Simulation summary

K2Mn3F6 [C2/m] by r²SCAN+U → largest atomic magnetic moment 4.94 μB, μ_0M_s 0.00 T, energy gain of the FM state over the most stable alternative spin configuration -7 meV per magnetic atom
LaNaO6ReTi [#4] by r2SCAN → largest atomic magnetic moment 1.21 μB, μ_0M_s 0.00 T, energy gain of the FM state over the most stable alternative spin configuration -114 meV per magnetic atom
EuGa2Te4 [I422] by PBE → largest atomic magnetic moment 6.88 μB, μ_0M_s 0.00 T, magnitude of the spin polarisation of the Fermi-level density of states 0.0 %, energy gain of the FM state over the most stable alternative spin configuration -1 meV per magnetic atom
rubidium copper beryllium chloride Rb2CuBeCl6 [#11] by r²SCAN+rVV10 (remark: the magnetic order is undecided) → largest atomic magnetic moment 0.57 μB, μ_0M_s 0.00 T, energy gain of the FM state over the most stable alternative spin configuration 0.0 meV per magnetic atom
CsNb3S6 [P-62m] by r²SCAN+rVV10 → largest atomic magnetic moment 0.13 μB, μ_0M_s 0.03 T, magnitude of the spin polarisation of the Fermi-level density of states 30 %
zirconium manganese silicide ZrMnSi [#62] by r2SCAN → largest atomic magnetic moment 3.23 μB, μ_0M_s 0.00 T, magnitude of the spin polarisation of the Fermi-level density of states 0.0 %, energy gain of the FM state over the most stable alternative spin configuration -71 meV per magnetic atom
Cl4Cs2F2Mn [#139] by r²SCAN+rVV10 → largest atomic magnetic moment 2.52 μB, μ_0M_s 0.00 T, energy gain of the FM state over the most stable alternative spin configuration -3 meV per magnetic atom
barium manganese arsenide BaMn2As2 [#139] by r2SCAN → largest atomic magnetic moment 3.94 μB, μ_0M_s 0.00 T, energy gain of the FM state over the most stable alternative spin configuration -441.3 meV per magnetic atom; vs experiment: ordered moment = 3.9 μB (ThCr2Si2 type, for Mn)
CeGdNi2 intermetallic [#38] by r2SCAN → largest atomic magnetic moment 7.13 μB, μ_0M_s 1.15 T, magnitude of the spin polarisation of the Fermi-level density of states 16 %, energy gain of the FM state over the most stable alternative spin configuration 1 meV per magnetic atom
CaCoC2H [#38] by r2SCAN → largest atomic magnetic moment 0.90 μB, μ_0M_s 0.00 T, magnitude of the spin polarisation of the Fermi-level density of states 0.0 %, energy gain of the FM state over the most stable alternative spin configuration -4.9 meV per magnetic atom
GdIr3 [P63/mmc] by r2SCAN (remark: the magnetic order is undecided) → largest atomic magnetic moment 7.06 μB, μ_0M_s 1.14 T, magnitude of the spin polarisation of the Fermi-level density of states 6 %
CuGeO3 [#62] by r2SCAN → largest atomic magnetic moment 0.64 μB, μ_0M_s 0.00 T, energy gain of the FM state over the most stable alternative spin configuration -48.9 meV per magnetic atom
titanium fluoride Ti7F27 [#1] by r²SCAN+U (remark: the magnetic order is undecided) → largest atomic magnetic moment 0.71 μB, μ_0M_s 0.02 T, energy gain of the FM state over the most stable alternative spin configuration 0.0 meV per magnetic atom
actinium nickel technetium oxide Ac2NiTcO6 [#14] by r²SCAN+U → largest atomic magnetic moment 1.64 μB, μ_0M_s 0.00 T, energy gain of the FM state over the most stable alternative spin configuration -119 meV per magnetic atom
CaIr4Be2Zn2 intermetallic [#139] by r2SCAN (remark: the magnetic order is undecided) → largest atomic magnetic moment 0.32 μB, μ_0M_s 0.13 T, magnitude of the spin polarisation of the Fermi-level density of states 23 %, energy gain of the FM state over the most stable alternative spin configuration -0.1 meV per magnetic atom
sodium aluminum osmium oxide Na5Al2OsO8 [#12] by r2SCAN → largest atomic magnetic moment 1.38 μB, μ_0M_s 0.00 T, energy gain of the FM state over the most stable alternative spin configuration -8.7 meV per magnetic atom
LiNbO3-type MnO3Sn by r2SCAN → largest atomic magnetic moment 4.11 μB, μ_0M_s 0.00 T, energy gain of the FM state over the most stable alternative spin configuration -32 meV per magnetic atom
gadolinium vanadium oxide GdVO3 [#62] by r²SCAN+U → largest atomic magnetic moment 6.84 μB, μ_0M_s 1.01 T
TiTaNb [Fmm2] by r2SCAN → largest atomic magnetic moment 0.58 μB, μ_0M_s 0.00 T, magnitude of the spin polarisation of the Fermi-level density of states 0.0 %, energy gain of the FM state over the most stable alternative spin configuration -5 meV per magnetic atom
Li2FeGaO4 [P2/m] by r²SCAN+U → largest atomic magnetic moment 4.00 μB, μ_0M_s 0.00 T, energy gain of the FM state over the most stable alternative spin configuration -8 meV per magnetic atom
AgN2Cl2 [Pnma] by PBEsol → largest atomic magnetic moment 0.31 μB, μ_0M_s 0.00 T, energy gain of the FM state over the most stable alternative spin configuration -9 meV per magnetic atom
SrReO3 [Imma] by r2SCAN → largest atomic magnetic moment 1.18 μB, μ_0M_s 0.00 T, energy gain of the FM state over the most stable alternative spin configuration -425 meV per magnetic atom
BrCrS [#109] by PBE → largest atomic magnetic moment 2.73 μB, μ_0M_s 0.53 T, energy gain of the FM state over the most stable alternative spin configuration 26 meV per magnetic atom; vs experiment: BrCrS (orthorhombic FeOCl-type, Pmmn): ordered moment = 3.09 μB (for Cr, 1.8 K, neutron powder diffraction); BrCrS (orthorhombic layered van der Waals, Pmmn): saturation moment per atom = 0.9167 μB (single crystal, in a saturating field, magnetization)
Sc2MnFe2Co intermetallic [#12] by r2SCAN → largest atomic magnetic moment 3.15 μB, μ_0M_s 0.94 T, magnitude of the spin polarisation of the Fermi-level density of states 39 %, energy gain of the FM state over the most stable alternative spin configuration 58 meV per magnetic atom
MnNi9Ga2 intermetallic [#123] by r2SCAN → largest atomic magnetic moment 3.52 μB, μ_0M_s 0.64 T, magnitude of the spin polarisation of the Fermi-level density of states 29 %, energy gain of the FM state over the most stable alternative spin configuration 11 meV per magnetic atom
nickel oxide Ni7O8 [#225] by r²SCAN+U+rVV10 → largest atomic magnetic moment 1.66 μB, μ_0M_s 0.00 T, energy gain of the FM state over the most stable alternative spin configuration -110 meV per magnetic atom
barium iron nickel arsenide BaFeNiAs2 [#129] by PBE → largest atomic magnetic moment 1.97 μB, μ_0M_s 0.00 T, magnitude of the spin polarisation of the Fermi-level density of states 0.0 %, energy gain of the FM state over the most stable alternative spin configuration -61 meV per magnetic atom
Ba2FeO6Sb [#65] by PBE+U → largest atomic magnetic moment 3.80 μB, μ_0M_s 0.00 T, energy gain of the FM state over the most stable alternative spin configuration -203 meV per magnetic atom
NiPdCu2 intermetallic [#123] by r2SCAN → largest atomic magnetic moment 0.64 μB, μ_0M_s 0.00 T, magnitude of the spin polarisation of the Fermi-level density of states 0.0 %, energy gain of the FM state over the most stable alternative spin configuration -10.7 meV per magnetic atom
MoNO3W [#7] by r2SCAN → largest atomic magnetic moment 1.28 μB, μ_0M_s 0.00 T, energy gain of the FM state over the most stable alternative spin configuration -190 meV per magnetic atom
Mg3MnO4 [Pm-3m] by r²SCAN+U → largest atomic magnetic moment 4.15 μB, μ_0M_s 0.00 T, energy gain of the FM state over the most stable alternative spin configuration -79 meV per magnetic atom
Mn2SnO6 [P42/mnm] by r²SCAN+rVV10 → largest atomic magnetic moment 2.45 μB, μ_0M_s 0.00 T, energy gain of the FM state over the most stable alternative spin configuration -43 meV per magnetic atom